Simulation summary

## ZnTiN2 (I-42d), +3% biaxial strain in the (001) plane
r2SCAN results
lattice parameter a: 4.720 Å
lattice parameter c: 8.783 Å
D_calc: 4.794 g/cm^3
avg. NN distance r_NN: 1.966 Å
distance from titanium to the closest atom in its first coordination shell: 1.932 Å
distance from titanium to the furthest atom in its first coordination sphere: 1.932 Å

## scheelite lutetium vanadate, -1.2% (110) biaxial strain
HSE06 results
theoretical E_g^dir: 4.105 eV
measured: unstrained LuVO4 (I41/amd): band gap = 3.79 eV (normal-incidence reflectance maximum)

## barium calcium selenide Ba2CaSe3 (P-3m1, No. 164)
LDA results
Debye temperature from elastic constants: 246.5 K

## fluorite-type lanthanum dihydride (Fm-3m, No. 225)
r2SCAN results
electron-phonon coupling strength λ: 0.260
electronic MFP λ_e (T = 300 K): 8.125 nm

## BaRh2Si (R-3m)
HSE06 results
formation energy per atom: -0.74 eV per atom

## SrCo2B2N (I4/mmm, No. 139), at a pressure of 5 GPa
PBEsol results
remark: without LO-TO splitting
highest phonon wavenumber at q = 0 (without LO–TO splitting): 1174 cm⁻¹

## Al3As2Sb (Pmn2_1, No. 31)
PBEsol results
lowest zone-centre optic mode frequency (negative when imaginary): 52.41 cm⁻¹

## Ca-Zn compound Ca3Zn (P-6m2, No. 187)
r2SCAN+D3(BJ) results
theoretical E_gap: 0.00 eV

## tantalum molybdenum vanadium carbide Ta2Mo3VC3 (P3m1, No. 156)
PET-OMAD-S (machine-learned potential) results
remark: without LO-TO splitting
highest phonon wavenumber at q = 0 (without LO–TO splitting): 669 cm⁻¹

## HfTiPd (P4/nmm), on the lattice of HfTiCu
MACE-MPA-0 (machine-learned potential) results
remark: without LO-TO splitting
highest phonon wavenumber at q = 0 (without LO–TO splitting): 292 cm⁻¹

## Cr-Ir compound CrIr2 (C2/m, No. 12)
HSE06 results
theoretical E_gap: 0.00 eV

## NiCuP2 (P-3m1)
GAM results
density of states N(E) averaged over approximately E_F ± 0.2 eV: 0.276 states/eV per atom
⟨v_F⟩: 6.608 10⁵ m/s

## Ba4Po3S (Pm-3m, No. 221)
PBEsol results
K_0: 31 GPa

## silver tin antimonide AgSnSb (Ima2, No. 46)
PET-OMAD-S (machine-learned potential) results
volume per atom: 23.2 Å^3/atom

## Rh-Al compound RhAl7 (P4/mmm, No. 123)
r2SCAN results
K_0: 117 GPa

## Al2Ag2Se3S (Cm, No. 8), at a pressure of 2 GPa
PBEsol results
lowest zone-centre optic mode frequency (negative when imaginary): 30.64 cm⁻¹

## ZrGeO4 (I41/a), +1.5% biaxial strain in the (001) plane
HSE06+BSE results
589 nm refractive index with excitonic contributions included: 2.207

## RbKBaSnI6 (R3, No. 146)
r2SCAN results
m_e*: 0.89 m0

## HfNiSi (I4/mmm)
PBEsol results
formation energy per atom: -0.87 eV per atom

## indium monoantimonide, +1.5% (111) biaxial strain
r2SCAN results
remark: without LO-TO splitting
highest phonon wavenumber at q = 0 (without LO–TO splitting): 172 cm⁻¹
measured: unstrained InSb (F-43m): highest zone-centre phonon = 184.8 cm⁻¹

## Sb2S2Te (R-3m, No. 166), +1.5% (0001) biaxial strain
r2SCAN+D3(BJ) results
strain energy per atom: 3.476 meV per atom
mean biaxial stress (tension positive): 1.386 GPa

## MgAg2SiTe4 (I-4, No. 82)
WC results
volume per atom: 31.2 Å^3/atom

## Sr2TeBr2 (P-3m1, No. 164)
rVV10 results
volume per atom: 35.6 Å^3/atom

## InSCl (P2_1/m, No. 11)
HSE06+D3 results
theoretical E_gap: 3.40 eV

## Tl4SbBi3 (P-43m, No. 215)
HSE06 results
density of states N(E) averaged over approximately E_F ± 0.2 eV: 0.121 states/eV per atom
polycrystalline shear modulus in the Voigt-Reuss-Hill approximation: 13.56 GPa
Young's modulus (Voigt–Reuss–Hill average): 35.63 GPa
elastic stiffness coefficient c11: 43.28 GPa
elastic stiffness coefficient c12: 26.24 GPa
elastic stiffness coefficient c44: 18.52 GPa

## rhombohedral BiAlO3 (R3c), +0.8% biaxial strain in the (11-20) plane
r2SCAN results
volume per atom: 11.3 Å^3/atom

## 2H-stannic sulfide, shear strain of +1.5% between the [0001] and [11-20] directions
LDA results
remark: doubtful: it relaxed to a cell whose proportions differ from the given one's by over 8%
strain energy per atom: 0.258 meV per atom
shear stress: 0.238 GPa

## titanium gallium nitride Ti2GaN (R3m, No. 160)
MS2 results
remark: doubtful: it includes the strain energy of another functional's geometry
formation energy per atom: -1.25 eV per atom

## Ca-Zn compound Ca2Zn3 (P-3m1, No. 164)
LDA (VWN) results
theoretical E_gap: 0.00 eV

## γ-TaNO, -2.4% (100) biaxial strain
r2SCAN results
remark: without LO-TO splitting
highest phonon wavenumber at q = 0 (without LO–TO splitting): 977 cm⁻¹
measured: unstrained TaNO (P21/c): highest zone-centre phonon = 835 cm⁻¹ (powder, Raman at ambient conditions)

## Ag2InGaSeTe3 (P1), at 6 GPa
PBEsol results
remark: doubtful: this method may have relaxed the cell to another structure than the given one
volume per atom: 25.2 Å^3/atom

## magnesium hafnium nitride MgHfN2 (R-3m, No. 166)
optB88-vdW results
volume per atom: 11.4 Å^3/atom